beta-Ge3N4 by PBE => formation enthalpy -0.03 eV/atom [experiment: Ge3N4 (phase not stated): formation enthalpy = -68.2 kJ/mol, or -0.101 eV/atom (298 K)]
sphalerite ZnTe, -0.5% equibiaxial strain in (001) by LAK => volume 30.1 Å³ per atom [experiment: unstrained ZnTe (F-43m): volume = 28.22 Å³/atom (diffraction)]
HgMnSSe [#156] by PBEsol (remark: not the ground state; doubtful) => near-Fermi-level density of states (DOS, window half-width ≈ 0.2 eV) 0.076 states/eV per atom, electron spin polarization in an energy window around EF 18.88 %
NbW [#65], +1.5% uniaxial strain parallel to [010] by PBEsol => lowest zone-center optical phonon frequency (negative if imaginary) 173.3 1/cm
Fe5Ni3 [Cmmm], +2.4% biaxial strain in the (100) plane by LDA (remark: doubtful) => total magnetic moment per atom 1.08 Bohr magnetons per atom [experiment: unstrained Fe0.625Ni0.375 (alloy): saturation moment per atom = 1.914 μB (2 K, mean moment, mainly fcc)]
InBP2 [#115] by PBEsol+D3(BJ) (remark: without LO-TO splitting) => highest-frequency Γ mode without LO–TO splitting 650 1/cm
InGaAs2 [#8] by PBE (remark: doubtful) => G_VRH 30.57 GPa, isotropic Young's modulus in the Voigt–Reuss–Hill (VRH) scheme 77.11 GPa, Poisson's ratio (Hill) 0.261, empirically estimated Vickers hardness 4.617 GPa, polycrystalline longitudinal sound velocity 4.255 km s⁻¹, speed of sound (shear waves, polycrystal) 2.419 km s⁻¹
FeCo5 [#8], applied [001]–[010] shear of +1.8% by EAM (force field) => E(ε) − E(0) 0.487 meV atom⁻¹, shearing stress 0.881 GPa
SiGe [#156] by Tersoff (force field) => G_VRH 55.83 GPa, isotropic Young's modulus in the Voigt–Reuss–Hill (VRH) scheme 137.8 GPa, elastic tensor component C11 169.0 GPa, elastic tensor component C12 50.07 GPa, elastic tensor component C13 40.45 GPa, elastic tensor component C33 176.1 GPa
white tin (Sn) by PBEsol => volume 26.9 Å³ per atom [experiment: volume = 27.05 Å³/atom (diffraction)]
delta-WN by PBE => formation enthalpy -0.09 eV/atom [experiment: formation enthalpy = -24.5 kJ/mol, or -0.127 eV/atom (δ, WC-type, 298 K)]
ScGaN2 [P3m1] by SevenNet-l3i5 (machine-learned potential) => volume 13.2 Å³ per atom
NbZrMo2Si8 [#38] by MACE-MPA-0 (machine-learned potential) (remark: doubtful: it relaxed to a cell whose proportions differ from the given one's by over 8%) => bulk modulus 172 GPa
Cs6FeCoO5 [Cm] by PBE+U => highest spin moment of any atom 3.650 μB
LiF [#225], [001] axis strained by +1.6%, remaining dimensions unchanged by PET-OMat-S (machine-learned potential) => E(ε) − E(0) 0.626 meV atom⁻¹, σ_uniaxial (tensile > 0) 1.491 GPa
CuTeMoO6, isolated sheet by r²SCAN => conduction band minimum below the vacuum level 7.07 eV